{"formula": "δ-gallium(II) selenide", "sg": "#186", "case": "silicon incorporated on the gallium sublattice (site 2 of 4), 1 out of 24", "xc": "r2SCAN+rVV10", "remark": "doubtful", "theoretical widest gap in the density of states around E_F [eV]": 1.006, "expt.": "GaSe (P63mc): band gap 2.3 eV (film, 3 layers, 77 K, scanning tunnelling spectroscopy)"}
{"formula": "K2HOBr", "sg": "P21/m", "case": "(010) surface, 8.4 Å film", "xc": "HSE06", "distance between the top and bottom atomic planes of the slab [Å]": 7.723, "shortest interatomic distance [Å]": 0.958}
{"formula": "L10 CoNi", "sg": "P4/mmm", "case": "(110) surface, 3.4 Å film", "xc": "rMGGAC", "work function φ [eV]": 4.54}
{"formula": "cubic TaNb3Co8Ga4", "sg": "#221", "xc": "MACE-MPA-0 (machine-learned potential)", "Voigt–Reuss–Hill shear modulus [GPa]": 56.38, "polycrystalline Young's modulus (Hill) [GPa]": 155.4, "highest Gamma-point phonon wavenumber of the calculated cell [cm-1]": 250.1, "energy relative to the composition-weighted average of TaCo2Ga and NbCo2Ga in their Fm-3m forms [meV/atom]": -0.886, "Poisson's ratio from the Hill-averaged bulk and shear moduli": 0.378}
{"formula": "trigonal In3GaAl4P8", "sg": "#156", "xc": "HISS", "theoretical widest gap in the density of states around E_F [eV]": 2.080, "theoretical gap between the highest occupied and lowest unoccupied levels [eV]": 2.080}
{"formula": "cubic La3Au3Bi4", "sg": "#220", "case": "cadmium incorporated on the gold sublattice, 1 out of 12", "xc": "HSE06", "theoretical widest gap in the density of states around E_F [eV]": 0.660, "theoretical gap between the highest occupied and lowest unoccupied levels [eV]": 0.000}
{"formula": "AgIn3P2Te2", "sg": "P-4m2", "case": "Pb substituting for In (next to 2 P and 2 Te), 1 in 12", "xc": "r2SCAN+rVV10", "theoretical gap between the highest occupied and lowest unoccupied levels [eV]": 0.000}
{"formula": "orthorhombic Ti3NbMn4", "sg": "#47", "case": "tantalum incorporated on the titanium sublattice (14-fold site), 1 out of 12", "xc": "optB88-vdW", "remark": "doubtful: it includes the strain energy of another functional's geometry", "substitution energy [eV]": -0.08}
{"formula": "orthorhombic La2Sb(001) surface", "sg": "#62", "case": "thickness t = 21.0 Å", "xc": "HSE12", "work function φ [eV]": 2.64}
{"formula": "Sc4PdGa3", "sg": "Pmm2", "case": "neutral Sc vacancy (next to 3 Ga and 4 Pd), 32-atom cell, from the pure elements", "xc": "PBEsol", "energy of formation [eV]": 3.14}
{"formula": "triclinic Hf4Zr2S3", "sg": "#2", "xc": "PET-MAD-S 1.6 (machine-learned potential)", "Voigt–Reuss–Hill shear modulus [GPa]": 70.96, "polycrystalline Young's modulus (Hill) [GPa]": 179.4, "highest Gamma-point phonon wavenumber of the calculated cell [cm-1]": 374.6, "energy relative to the composition-weighted average of Zr2S and Hf2S in their P-3m1 forms [meV/atom]": 5.745, "Poisson's ratio from the Hill-averaged bulk and shear moduli": 0.264, "polycrystalline longitudinal sound velocity [km s⁻¹]": 4.876}
{"formula": "monoclinic Ga3Al4P6As", "sg": "#8", "case": "indium incorporated on the gallium sublattice (site 1 of 3), 1 out of 9", "xc": "r2SCAN", "a-axis length [Å]": 17.00, "unit-cell edge length b [Å]": 3.902, "unit-cell edge length c [Å]": 9.554, "mean dopant–neighbour distance over the 4 closest atoms [Å]": 2.522, "change in average atomic volume [%]": 1.141}
{"formula": "tetragonal Ti2CoGa(110) surface", "sg": "#123", "case": "thickness t = 3.9 Å", "xc": "PBEsol+DMFT", "long-time d-shell moment in the paramagnet (maximum over sites) [Bohr magnetons]": 0.213, "largest unscreened (instantaneous) d-shell local moment [Bohr magnetons]": 1.666, "quasi-particle mass in units of the bare band mass": 1.248}
{"formula": "trigonal Pt3Pd2Zn4(0001) surface", "sg": "#164", "case": "thickness t = 8.0 Å", "xc": "BLYP", "remark": "doubtful", "work function φ [eV]": 4.52}
{"formula": "CdInSbS", "sg": "R3m", "case": "(11-20) surface, 8.8 Å film", "xc": "PBEsol+D3(BJ)", "remark": "doubtful: it includes the strain energy of another functional's geometry", "γ_surf [J/m²]": 0.55}
{"formula": "rhombohedral V2Co3NiSi6", "sg": "#160", "case": "neutral missing cobalt atom (site 3 of 3), supercell size: 36 atoms", "xc": "r2SCAN", "average outward displacement of the defect's nearest neighbors [Å]": -0.161, "largest displacement of a host atom [Å]": 0.477}